L12 YAl3 (space group Pm-3m); r2SCAN+rVV10; E_f: -0.45 eV per atom; vs experiment: YAl3 (P63/mmc): formation enthalpy = -185.6 kJ/mol (Calvet calorimetry)
In2TeSe (space group R3m); PBE+D3(BJ); E_f: -0.36 eV per atom